Simulation summary

As₂YZr (R3̄m) by DFT (r2SCAN) → volume per atom 22.2 Å³ per atom
Ca₃Sn₄Te₇ (R3) by r2SCAN+rVV10 → net magnetic moment μ 0.00 μB/atom
ullmannite-type IrSSb by DFT (r2SCAN) → static dielectric constant κ 18.8
Na5Mg2Sb6 (P4mm), no spin by DFT (r2SCAN) → volume per atom 28.2 Å³ per atom
copper germanium sulfide (Imm2) by hybrid DFT (HSE06) → calculated lowest direct bandgap 0.75 eV, density 4.39 g/cm^3, energy relative to competing phases 6 meV atom⁻¹ [expt.: Cu2GeS3 (Cc): band gap 1.65 eV (powder, 295 K, quantum-efficiency edge); Cu2GeS3 (low-temperature): density 4.46 g/cm³]
Sn(NH2)I (Immm) by r2SCAN with independent particles and optB86b-vdW's gap, at long wavelengths → zero-frequency birefringence at the independent-particle level 1.690, static refractive index in the independent-particle approximation 2.74
Sr3Sn2N2 (P21/m) by DFT (r2SCAN) → formation energy from the elements -0.71 eV/atom
Cu₄NaP₂ (P4₂/mnm) by DFT (r2SCAN) → incompressibility 109 GPa